Calculated properties

| compound | space group | system | method | remark | work function [eV] | measured |
|---|---|---|---|---|---|---|
| Ge3C | R3m | (11-20) surface, 7.3 Å film | PBEsol | - | 4.29 | - |
| AlGa₂AsSb₂ | - | (010) surface slab, film thickness ca. 9 Å, Miller indices {100} in the underlying tetragonal lattice, N substitution at the outermost As positions | PW91 | - | 4.62 | - |
| MoSi2C3 | Imm2 | (010) surface, 14.4 Å film | PBE | - | 5.15 | - |
| WMo | Cmmm | (100) surface, 9.4 Å film | LDA | - | 3.80 | - |
| AlGaLa | - | (100) surface slab, thickness t ≈ 13 Å (ordered-cell indices) | vdW-DF-C09 | - | 3.02 | - |
| Al₂Ba₃Si₂ (010) | Immm | 10.0 Å thick film | r2SCAN | - | 2.76 | - |
| RuVO4 | Cmmm | (100) surface, 9.8 Å film | PBEsol | - | 5.27 | - |
| TiNbGe2Si2 | F222 | (110) surface, 8.5 Å film | rev-vdW-DF2 | - | 4.35 | - |
| PtCrSe₄ | - | 2D slab | LDA | - | 5.69 | - |
| Bi₂LaLi (100) | P4/nmm | 6.8 Å thick film | PBEsol | - | 3.10 | - |
| NiPd (11-20) | P-6m2 | 8.1 Å thick film | RPBE | - | 4.48 | - |
| Sn₈AuNi (010) | C222 | 22.8 Å thick film | LDA | - | 4.27 | - |
| carbon (C) | Fmmm | 2D slab, layer number N = 1 | HSE06 | doubtful | 4.31 | C (P63/mmc): work function = 4.8 eV (film, 7 layers, Kelvin probe force microscopy in ultra-high vacuum) |
| hcp Pd | P63/mmc | (10-10) surface, 4.8 Å film | revPBE | - | 5.07 | Pd (Fm-3m): work function = 4.99 eV (value at 0 K, vacuum thermionic emission) |
| CSi3 | R3m | (11-20) surface, 9.9 Å film | r2SCAN | - | 4.85 | - |
| PdHfSi (010) | Pnma | 7.7 Å thick film | LDA | - | 4.61 | - |